Computed values

Compound; Symmetry; Case; Theory; Remark; Result; experimental value
marcasite-type CuSe₂; -; (100) facet, film 7.6 angstroms in thickness; r2SCAN meta-GGA; -; work function 5.15 eV; -
chalcopyrite MgSnP₂; -; -; DFT (PBE); -; average volume per atom 25.5 Å3/atom; -
RuNiSi₂; -; (110) slab, ca. 8 Å thick, outermost ruthenium exchanged for iridium; DFT-LDA; -; average DOS within approximately ±0.2 eV of the Fermi level 0.487 states/eV per atom; -
K; Im-3m; -; PET-MAD-S 1.6 (machine-learned potential); -; average volume per atom 75.4 Å3/atom; volume = 72.23 Å³/atom (78 K, diffraction)
MnNiP; Pnma, no. 62; -; MACE-MPA-0 (machine-learned potential); -; average volume per atom 11.4 Å3/atom; -
SnSi₂Ge₃; P1, no. 1; neutral Ge_Sn center (site 2 of 2), 24-atom supercell, elemental reference states; RPBE; doubtful: it includes the strain energy of another functional's geometry; energy of formation -0.52 eV; -
Cd₅Hg₂SeTe₆; Imm2, no. 44; neutral Cd_Hg center, 28-atom supercell, elemental reference states; MACE-MPA-0 (machine-learned potential); -; energy of formation -0.61 eV; -
HfSiTe₄; Cmc2₁, no. 36; (110) facet, film 7.6 angstroms in thickness; DFT (PBE); -; ionization potential (IP) 4.70 eV; -